NaAsTe2 (C2, #5)
functional: r2SCAN+rVV10
volume: 30.1 Å³/atom

Fe-Co-Ga compound Fe2Co3Ga (P-3m1, #164)
functional: r2SCAN
volume: 11.4 Å³/atom

lanthanum manganese boride LaMnB (P4/nmm, #129)
functional: r2SCAN
volume: 19.6 Å³/atom

La4CS3 (P2/c)
functional: r2SCAN+rVV10
volume: 24.4 Å³/atom

cubic CaZrF6 (Fm-3m, #225)
functional: r2SCAN
volume: 19.4 Å³/atom

iron antimonide FeSb2 (Pnnm, #58)
functional: r2SCAN
volume: 21.1 Å³/atom
experiment: volume = 20.32 Å³/atom (diffraction)

Fe9ZnGe2 (P-3m1)
functional: r2SCAN
volume: 12.0 Å³/atom

niobium nickel selenide NbNi2Se3 (P2_1/m, #11)
functional: r2SCAN
volume: 20.2 Å³/atom

Ba2MgO3 (Fddd)
functional: r2SCAN
volume: 17.9 Å³/atom

o-LiMnO2
functional: r2SCAN+U
volume: 9.2 Å³/atom
experiment: volume = 9.23 Å³/atom (diffraction)

cubic perovskite AgMgF3
functional: r2SCAN
volume: 12.0 Å³/atom

AgGaO2 (Pna21)
functional: r2SCAN
volume: 13.6 Å³/atom
experiment: volume = 13.59 Å³/atom (293 K, diffraction)

CuRh2O4 (I41/amd)
functional: r2SCAN
volume: 10.9 Å³/atom
experiment: volume = 10.76 Å³/atom (295 K, diffraction)

NdAlGe (I41md)
functional: r2SCAN
volume: 22.3 Å³/atom

BaN2 (C2/c)
functional: PBEsol
volume: 17.8 Å³/atom
experiment: volume = 18.39 Å³/atom (295 K, diffraction)

gallium vanadium oxide GaVO4 (P-1, #2)
functional: r2SCAN
volume: 9.8 Å³/atom

strontium aluminum oxide Sr2AlO4 (I4/mmm, #139)
functional: r2SCAN
volume: 12.9 Å³/atom

Sc-Pd-Bi compound ScPdBi (P6_3/mmc, #194)
functional: r2SCAN
volume: 21.2 Å³/atom

KPF6 (R-3)
functional: r2SCAN
volume: 12.9 Å³/atom
experiment: KPF6 (Pa-3): volume = 14.32 Å³/atom (diffraction)

P2Br4 (P-1, #2)
functional: r2SCAN+D4
volume: 31.6 Å³/atom

pyrite-type CuSe2
functional: r2SCAN
volume: 19.2 Å³/atom
experiment: CuSe2 (Pnnm): volume = 19.43 Å³/atom (diffraction)

barium nickel nitride BaNiN (Pnma, #62)
functional: r2SCAN
volume: 19.9 Å³/atom
experiment: volume = 19.89 Å³/atom (diffraction)

NdGa3(BO3)4 (R32)
functional: r2SCAN+rVV10
volume: 9.7 Å³/atom
experiment: volume = 9.77 Å³/atom (diffraction)

NbFeB (P-62m)
functional: r2SCAN
volume: 11.1 Å³/atom
experiment: volume = 11.22 Å³/atom (diffraction)